DFT results

According to PET-OMat-S (machine-learned potential), MnFe3B2 (Fmm2, No. 42) has a mean atomic volume of 9.0 Å³ per atom. As measured, BaTiO3 (P4mm) has a volume of 12.86 Å³/atom (diffraction). According to WC, tetragonal BaTiO3 has a mean atomic volume of 12.7 Å³ per atom. At the PBE+D3(BJ) level, RbMgCl3 (P63/mmc, No. 194) shows a mean atomic volume of 26.6 Å³ per atom. According to r2SCAN, TiWAgCu2 (I4mm) has a mean atomic volume of 14.5 Å³ per atom. According to r²SCAN+D3(BJ)-ATM, SnGeO4 (Pc) has a mean atomic volume of 15.7 Å³ per atom. According to PBEsol, InGa4Al3As8 (Pm, No. 6) has a mean atomic volume of 23.4 Å³ per atom. According to r2SCAN, SrTiTe3 (P63/mmc, No. 194) has a mean atomic volume of 31.5 Å³ per atom. At the SevenNet-l3i5 (machine-learned potential) level, Ir2PdNiSi4 (Pm, No. 6) shows a mean atomic volume of 14.2 Å³ per atom. Experimentally, GeTe (Fm-3m) has a volume of 27.16 Å³/atom (diffraction). According to SevenNet-l3i5 (machine-learned potential), alpha-GeTe (R3m, No. 160) has a mean atomic volume of 28.4 Å³ per atom. According to PET-OMat-S (machine-learned potential), TiPdSi2 (P21/m, No. 11) has a mean atomic volume of 15.2 Å³ per atom. At the r2SCAN level, Hf4Zr2C5N (Cm, No. 8) shows a mean atomic volume of 12.5 Å³ per atom. Experiment gives Au (Fm-3m) a volume of 16.96 Å³/atom (diffraction). At the PBEsol level, Au (Fm-3m, No. 225) shows a mean atomic volume of 17.0 Å³ per atom. At the PBE level, IrCoSi2 (P21) shows a mean atomic volume of 12.3 Å³ per atom. At the PBEsol level, Si4GeC3 (P-43m) shows a mean atomic volume of 12.6 Å³ per atom. According to r²SCAN+rVV10, K4TiO4 (P-1) has a mean atomic volume of 18.6 Å³ per atom. According to r2SCAN, CuPt-ordered InAlP2 (R3m) has a mean atomic volume of 23.0 Å³ per atom. As measured, BaFe2As2 (I4/mmm) has a volume of 20.43 Å³/atom (293 K, diffraction). According to PBE, tetragonal BaFe2As2 (I4/mmm, No. 139) (remark: doubtful) has a mean atomic volume of 19.8 Å³ per atom. Measurements on MgMnGe (P4/nmm) find a volume of 17.21 Å³/atom (diffraction). According to SevenNet-l3i5 (machine-learned potential), MgMnGe (P4/nmm) has a mean atomic volume of 16.3 Å³ per atom. At the bond-order (force field) level, CdZnTe2 (P3m1, No. 156) shows a mean atomic volume of 30.7 Å³ per atom. According to LDA, Sn3GeSe8 (P-3m1, No. 164) has a mean atomic volume of 23.9 Å³ per atom. According to PET-OMat-S (machine-learned potential), CoNiCu (Imm2, No. 44) has a mean atomic volume of 11.1 Å³ per atom. At the PET-MAD-S 1.6 (machine-learned potential) level, InSn (Pm-3m, No. 221) shows a mean atomic volume of 26.4 Å³ per atom. According to PBE, YScPb (I4/mmm) has a mean atomic volume of 27.5 Å³ per atom. According to MACE-MPA-0 (machine-learned potential), BaSrPb2S4O16 (Pm, No. 6) has a mean atomic volume of 14.3 Å³ per atom.